DFT results

| Crystal | Space group | Case | experiment | Theory | Remark | Result |
|---|---|---|---|---|---|---|
| Ca2GeMg2Si | Pmc21, no. 26 | - | - | vdW-DF3-opt1 | doubtful: it includes the strain energy of another functional's geometry | E_f -0.57 eV atom⁻¹ |
| white tin (Sn) | - | +2.4% uniaxial strain parallel to [001] | - | HSE06 | - | electronic density of states near the Fermi level (within about 0.2 eV) 0.406 states/eV per atom; average Fermi velocity 14.19 10⁵ m/s |
| Mg2Sb2O7 | P-1 | - | - | SevenNet-0+D3(BJ) (machine-learned potential) | doubtful | elastic Debye temperature θD 456.6 K |
| A15 V3Pt | Pm-3n | +2% biaxial strain in the (001) plane | - | PBEsol | - | electronic density of states near the Fermi level (within about 0.2 eV) 1.454 states/eV per atom; strain energy per atom 14.91 meV/atom; avg. in-plane stress (+ = tension) 8.770 GPa |
| InN4SnZr4 | Cm, no. 8 | - | - | r2SCAN | - | E_f -1.11 eV atom⁻¹ |
| Al5P2AsSb2 | Cm | - | - | PBEsol | doubtful: it relaxed to a cell whose proportions differ from the given one's by over 8% | conduction-band effective mass 0.31 m_0 |
| Au | - | +1.2% uniaxial strain parallel to [110] | - | HSEsol | - | electronic density of states near the Fermi level (within about 0.2 eV) 0.232 states/eV per atom; average Fermi velocity 16.48 10⁵ m/s |
| In4O11Ta2 | P-1, no. 2 | - | - | r2SCAN | - | hole conductivity effective mass (directional harmonic mean) 1.810 m_0 |
| B6Bi3PSb2 | P3m1, no. 156 | +0.8% uniaxial strain parallel to [1-100] | - | SevenNet-0 (machine-learned potential) | - | mean atomic volume 18.8 Å3/atom |
| Al2C3Nb2 | C2/m, no. 12 | - | - | PET-MAD-S 1.6 (machine-learned potential) | - | mean atomic volume 11.8 Å3/atom |
| Fe2Ni3V | P4/mmm, no. 123 | (001) in-plane biaxial strain of +2.4% | - | r2SCAN | - | magnetic moment per atom 1.19 Bohr magnetons per atom |
| BIrO3 | R-3c, no. 167 | - | - | r2SCAN | without LO-TO splitting | top zone-centre optical mode 1300 cm-1 |
| BaSn2O3 | C2/c | at 0.5 GPa | - | HSE06 | - | theoretical min. direct gap 2.276 eV |
| Y2InGaC2O2 | P3m1 | - | - | PBEsol | - | length of lattice vector a 3.521 Å; unit-cell parameter c 10.74 Å; calculated density 6.024 g/cm^3; average nearest-neighbor distance ⟨dNN⟩ 2.135 Å |
| Ag4FeSc5 | P4/mmm, no. 123 | - | - | MS-B86bl | doubtful: it includes the strain energy of another functional's geometry | E_f -0.28 eV atom⁻¹ |
| Sr4CaCd | P4/mmm | - | - | PBEsol | - | bulk modulus B0 16 GPa |
| CuS2C2O6Cl6 | P-1 | - | - | LDA | doubtful | E_f -0.84 eV atom⁻¹ |
| Co4Mo2TaZr | P-4m2, no. 115 | - | - | r2SCAN | - | calculated density 10.65 g/cm^3; average nearest-neighbor distance ⟨dNN⟩ 2.587 Å; length of lattice vector a 4.250 Å; unit-cell parameter c 6.042 Å; average Zr-site bond length (8 nearest neighbors) 2.638 Å |
| SiH4 | I-43m | -1.6% biaxial strain in the (111) plane | - | rVV10 | doubtful | hole conductivity effective mass (directional harmonic mean) 1.207 m_0 |
| Cs3MoO3H3 | R3 | - | - | HSE06 | - | mean atomic volume 20.7 Å3/atom |
| CoNiSi2 | Pmc21, no. 26 | (001) in-plane biaxial strain of +1% | - | PBEsol | - | mean atomic volume 11.7 Å3/atom |
| HfMn3Ta2 | I4/mmm, no. 139 | I4/mmm-ordered, unlike-pair fraction 56% | - | PBEsol | - | electronic density of states near the Fermi level (within about 0.4 eV) 0.678 states/eV per atom; DOS spin polarization near EF -9.81 %; largest single-site spin moment (m_max) 0.169 μB; energy relative to the P4/mmm ordering 7.484 meV/atom |
| Br4GeK2 | I4/mmm, no. 139 | - | - | r2SCAN | - | lowest optical-branch frequency at the BZ center (negative for an imaginary mode) -73.14 cm-1 |
| BaK2O4Pt | I-4m2, no. 119 | (001) in-plane biaxial strain of +2% | - | SCAN | - | theoretical VBM–CBM gap 0.00 eV |
| Au7Nb6 | R-3m, no. 166 | - | - | PET-OMat-S (machine-learned potential) | without LO-TO splitting | top zone-centre optical mode 244 cm-1 |
| BrClH4Hg2N2 | Pmm2, no. 25 | (001) in-plane biaxial strain of -2.4% | - | PET-OMAD-S (machine-learned potential) | - | mean atomic volume 15.1 Å3/atom |
| Cu2FeGaSe4 | I-42m | - | - | PBEsol | - | electronic density of states near the Fermi level (within about 0.2 eV) 0.549 states/eV per atom; DOS spin polarization near EF -16.50 %; largest single-site spin moment (m_max) 3.106 μB |
| MoSe2 | P-6m2, no. 187 | - | MoSe2 (1H monolayer, P63/mmc): electron mass 0.8 m_e (monolayer, temperature dependence of Shubnikov-de Haas oscillation amplitude) | GFN1-xTB (tight binding) | doubtful: it relaxed to a cell whose proportions differ from the given one's by over 8% | conduction-band effective mass 0.94 m_0 |
| O6Pb3Se | R-3, no. 148 | - | - | SevenNet-l3i5 (machine-learned potential) | - | E_f -0.91 eV atom⁻¹ |
| AuBa4Ir2Zn | P-6m2, no. 187 | - | - | SevenNet-0 (machine-learned potential) | without LO-TO splitting | top zone-centre optical mode 149 cm-1 |
| S4Se2Sn3 | - | 2D form, isotropic in-plane strain of +1.5% | - | HSE06@PBE | - | ionization potential 6.82 eV |
| AuCu2GaS4 | Ama2 | - | - | PBEsol+DMFT | - | largest long-lived d-shell local moment in the paramagnetic state 0.017 μB; maximum equal-time d-shell moment 0.404 μB; m*/m_band 1.006 |